Task: estimate the GGA-PBE result for ZrHfO4 [P-4m2] (biaxially strained by +1% in the (001) plane) (remark: without LO-TO splitting).
Answer: highest optical phonon frequency at Γ 620 1/cm

Task: estimate the GGA-PBEsol result for a freestanding sheet of H2MnO2 (under an in-plane biaxial strain of -1%) (remark: without LO-TO splitting).
Answer: highest optical phonon frequency at Γ 3726 1/cm

Experimentally, AgCrSe2 (R3m) has a highest zone-centre phonon of 263.7 cm⁻¹ (single crystal, in the basal plane, 14 K, infrared reflectivity).
Task: estimate the PET-OMat-S (machine-learned potential) result for AgCrSe2 [R3m] (remark: without LO-TO splitting).
Answer: highest optical phonon frequency at Γ 258 1/cm

Q: What does PET-OMat-S (machine-learned potential) give for MgNiF4 [Cmmm] (remark: without LO-TO splitting)?
A: The highest optical phonon frequency at Γ is 501 1/cm.

As measured, Cu2O (Pn-3m) has a highest zone-centre phonon of 79 meV (Γ4- (Γ15-) mode).
Q: What does AM05 give for cuprite Cu2O (remark: without LO-TO splitting)?
A: The highest optical phonon frequency at Γ is 647 1/cm.

Task: estimate the PBE+D3(BJ) result for Ga4TeSeS2 [P3m1] (remark: without LO-TO splitting).
Answer: highest optical phonon frequency at Γ 321 1/cm

Task: estimate the r2SCAN+D3(BJ) result for TiSiO4 [P2] (remark: without LO-TO splitting).
Answer: highest optical phonon frequency at Γ 1116 1/cm

Task: estimate the GGA-PBE result for GaYN2 [P3m1] (remark: without LO-TO splitting).
Answer: highest optical phonon frequency at Γ 611 1/cm

Q: What does PET-OMAD-S (machine-learned potential) give for CaS [Fm-3m] (cell parameters taken from SrS) (remark: without LO-TO splitting)?
A: The highest optical phonon frequency at Γ is 143 1/cm.

Task: estimate the r2SCAN+rVV10 result for Hf2ZrTiS8 [P2/m] (+4.5% strain applied along the [010] axis) (remark: without LO-TO splitting).
Answer: highest optical phonon frequency at Γ 346 1/cm

Q: What does GGA-PBE give for Si2GeSn [P3m1] (pressure: 2 GPa) (remark: without LO-TO splitting)?
A: The highest optical phonon frequency at Γ is 454 1/cm.

Task: estimate the PET-MAD-S 1.6 (machine-learned potential) result for MgZnO2 [P-3m1] (-1.2% uniaxial strain along [11-20]) (remark: without LO-TO splitting).
Answer: highest optical phonon frequency at Γ 675 1/cm